First-principles data

Crystal  Space group  System  Functional  Result  expt.
Ga4HgSb4Te  Cm  -  HSE06  calculated smallest direct gap 0.62 eV  -
HgScLa  P4/nmm  -  r²SCAN  formation energy from the elements -0.4 eV per atom  -
Zr3GeO8  I-42m  -  r²SCAN with the gap of HSE06, with independent particles  largest principal static electronic refractive index n(0) 2.11; oscillator energy in the single-oscillator model of refractive index dispersion 10.0 eV  -
WPt12  Im-3  -  r²SCAN  calculated VBM–CBM gap 0.0 eV  -
Al2PbTe4  P4/nbm  -  strained cells' stresses (r²SCAN+rVV10)  longitudinal elastic constant cl (input to AMSET) 55 GPa  -
Ti4HfN4(101)  C2/m  -  r²SCAN  work function Φ 3.0 eV  -
RuCuO4  Cmmm  -  r²SCAN  variation of reflectance R with polarisation at 633 nm 5 points  -
ordered Mg0.5Zn0.5S  P-4m2  -  r²SCAN+rVV10  formation energy from the elements -1.3 eV per atom  -
Cd2GeSiP4  I-4  -  r²SCAN  average volume per atom 22 Å³ per atom  -
RhAgS2(11-20)  R3m  -  r²SCAN+rVV10  surface energy γ 1.1 J/m²  -
La6UO12  R-3  -  r²SCAN's bands fitted to HSE06's (with spin-orbit coupling)  E_CBM − E_VBM of the bands used (HSE06+SOC) 3.61 eV  -
Mg2Cd3Se5  I-4m2  -  r²SCAN, of the electrons alone, at long wavelengths  n_max − n_min 0.017; refractive index n 2.327  -
ZrScGe4  Amm2  -  r²SCAN  rigidity modulus 73 GPa; Young's modulus of elasticity 176 GPa  -
PbSb2Te4  R-3m  temperature: 300  Boltzmann equation in r²SCAN+rVV10  average κL at 300 K (BTE, r2SCAN) 1.06 W m-1 K-1; smallest principal value of the lattice thermal conductivity tensor at 300 K from the Boltzmann transport equation with r²SCAN 0.56 W m-1 K-1; ratio of largest to smallest principal lattice thermal conductivity at 300 K from the phonon Boltzmann equation at the r²SCAN level 2.35; average frequency-normalised phonon linewidth at 300 K (Boltzmann transport, r2SCAN) 3.90 %; coherence fraction κC/(κP + κC) at 300 K from r2SCAN BTE calculations 18.00 %  -
SnCdSbP  Cc  -  r²SCAN+rVV10  r2SCAN Boltzmann-transport lattice thermal conductivity κl along the best-conducting direction at 300 K 6.65 W m-1 K-1  -
NaTe2IO8  C2/c  temperature: 300  Boltzmann equation in PET-MAD, on a structure that the potential relaxed and DFT didn't  off-diagonal share of the lattice thermal conductivity at 300 K in an MLIP-based BTE calculation 13.86 %; four-phonon scattering rate normalized to the total rate for heat-carrying phonons at 300 K (BTE with MLP force constants) 7.8 %; phonon mean free path at 50% cumulative lattice thermal conductivity at 300 K (BTE, machine-learning potential) 17.9 nm; aa component of the lattice thermal conductivity tensor at 300 K (phonon Boltzmann equation, ML interatomic potential) 3.06 W m-1 K-1; κ_lat along the b axis at 300 K from the phonon Boltzmann equation with a machine-learned potential 1.48 W m-1 K-1; κph ∥ c (300 K, BTE, ML potential) 3.08 W m-1 K-1  -
SnInAgSe4  I-4  -  r²SCAN+rVV10  κL along a at 300 K (BTE, r2SCAN) 2.01 W m-1 K-1; b-axis κl at T = 300 K obtained by solving the BTE with the r²SCAN functional 2.01 W m-1 K-1; lattice thermal conductivity along the c axis at 300 K (BTE, r2SCAN) 2.03 W m-1 K-1; phonon mean free path at which the normalized cumulative κL reaches 0.5 (BTE with r2SCAN, T = 300 K) 63.1 nm; isotopically pure average lattice thermal conductivity at 300 K (r2SCAN, BTE) 2.03 W m-1 K-1; four-phonon contribution to the total scattering rate of heat-carrying phonons at 300 K (BTE, r2SCAN) 19.3 %  SnInAgSe4 (alloy, I-42d): thermal conductivity = 0.47 W/(m K) (295 K)
Ho3N2Se  P6_3/mmc  -  r²SCAN  electrical resistivity of a square nanowire 8 nm wide at 300 K (r2SCAN) 29.1 uOhm cm  -
Li2BaMg10  Fmmm  -  r²SCAN  K0 30 GPa  -
GaNi3Nb2(11-20)  P6_3/mmc  -  r²SCAN  surface energy γ 2.4 J/m²  -
ZnAg2GeS4  Pc  -  r²SCAN  net magnetization 0.0 μB/atom  -
Rh4SrSb2  I4/mcm  -  r²SCAN+rVV10  net magnetization 0.2 μB/atom  -
WK2O4  C2/m  -  perturbation theory (r²SCAN+U)  electronic dielectric constant supplied to AMSET 2.5  -
Mg3HgO4  Pmn21  -  r²SCAN  κL along a at 300 K (BTE, r2SCAN) 10.72 W m-1 K-1; b-axis κl at T = 300 K obtained by solving the BTE with the r²SCAN functional 8.30 W m-1 K-1; lattice thermal conductivity along the c axis at 300 K (BTE, r2SCAN) 13.10 W m-1 K-1; phonon mean free path at which the normalized cumulative κL reaches 0.5 (BTE with r2SCAN, T = 300 K) 43.8 nm; isotopically pure average lattice thermal conductivity at 300 K (r2SCAN, BTE) 11.01 W m-1 K-1; four-phonon contribution to the total scattering rate of heat-carrying phonons at 300 K (BTE, r2SCAN) 15.1 %  -
ordered Mg0.25Cd0.75S  P-43m  -  G0W0 with spin-orbit coupling  calculated VBM–CBM gap 3.0 eV  -
ScCrCl6  P-31c  -  r²SCAN+U+rVV10  average volume per atom 24 Å³ per atom  -
TaZr2C3  C2/m  -  r²SCAN  theoretical density 8.97 g/cm3; energy relative to competing phases -1 meV per atom; cohesive energy (E_coh) 7.97 eV per atom; electronic density of states at the Fermi level N(EF) 0.22 per eV per atom  -
brannerite-type V2MgO6  -  -  r²SCAN+U  rigidity modulus 40 GPa; Young's modulus of elasticity 98 GPa  -
Hf2YN2(011)  Immm  -  r²SCAN  work function Φ 3.7 eV  -
In2ZrF6  P-3m1  -  HSE06+D3  net magnetization 0.0 μB/atom  -
NiIrP  Pnma  spin-orbit: if heavy  the Boltzmann equation for a metal (on r²SCAN's electron-phonon coupling, with PBEsol's spin-orbit correction)  r2SCAN electron-phonon resistivity at 300 K, SOC-corrected where applicable 47.07 uOhm cm; ρph(300 K) along the best-conducting direction (r2SCAN, SOC-corrected where applicable) 40.02 uOhm cm; r2SCAN electrical resistivity anisotropy ratio (max/min, including any SOC correction) 1.73; electron mean free path λ at 300 K (r2SCAN, with any SOC correction) 5.9 nm; electron momentum relaxation time at 300 K (Drude model) 14.7 fs; ρ(300 K) for 8 nm × 8 nm wire (r2SCAN, SOC-corrected where applicable) 63.0 uOhm cm  -
ordered PtSe0.25S0.75  I-42m  -  HSE06  calculated VBM–CBM gap 1.6 eV  -